Simulation summary

Within HSE12s+SOC, tetragonal Ca₄SbTe₂Cl (I4/mmm) is found to have a calculated min. direct gap of 1.829 eV. Within GGA-PBEsol, Cs2Cd2SnTe4 (C2/m) (-3% uniaxial strain along [100]) is found to have a calculated min. direct gap of 1.514 eV. GeTe2 (P41212) was studied in GLLB-SC, where its calculated min. direct gap equals 1.498 eV. trigonal Ti₃S₂Se₄ (P3m1) (keeping the Zr₃S₂Se₄ lattice) was studied in LDA (remark: doubtful: the gap is so narrow that the bands may be crossed or inverted), where its calculated min. direct gap equals 0.089 eV. Within r2SCAN0, 4H-SiC (P63mc) (at 7.5 GPa) is found to have a calculated min. direct gap of 5.437 eV. In experiments on SiC (cubic, F-43m) at ambient pressure, the smallest direct gap is 6.0 eV (300 K). Within mBJ, Li2TlGaTe4 (I-4) (+2% uniaxial strain along [001]) is found to have a calculated min. direct gap of 1.506 eV. rhombohedral RbBrF₂ (R3̄m) (biaxially strained by -0.75% in the (0001) plane) was studied in vdW-DF-cx, where its calculated min. direct gap equals 2.682 eV. orthorhombic B₅N₄P (Imm2) was studied in HSE, where its calculated min. direct gap equals 1.228 eV. Within HISS, beta-magnesium pyrovanadate (+1.6% strain applied along the [100] axis) is found to have a calculated min. direct gap of 5.013 eV. Within r2SCANh, orthorhombic InAl₃P₂Sb₂ (Cmm2) is found to have a calculated min. direct gap of 1.279 eV. cubic CuAlC₄N₄ (P4̄3m) was studied in DD-r2SCANH, where its calculated min. direct gap equals 6.433 eV. Within HSE, tetragonal RuGa₃ (P4₂/mnm) is found to have a calculated min. direct gap of 1.260 eV. Within HSE06+D3(BJ), monoclinic hafnium trisulfide (P2₁/m) (-1.5% strain applied along the [010] axis) is found to have a calculated min. direct gap of 1.910 eV. When HfS3 (monoclinic ZrSe3-type, P21/m) is measured, the smallest direct gap is 2.3 eV (nanostructure, UV-vis-NIR absorption). Within PBEsol+D3, Pb2CdI6 (P-31m) is found to have a calculated min. direct gap of 2.421 eV. Within GGA-PBEsol, orthorhombic iron diboride (Pnma) (P = 20 GPa) is found to have a calculated min. direct gap of 0.661 eV. Zn6HfO8 (Fm-3m) was studied in GGA-PBEsol, where its calculated min. direct gap equals 1.155 eV.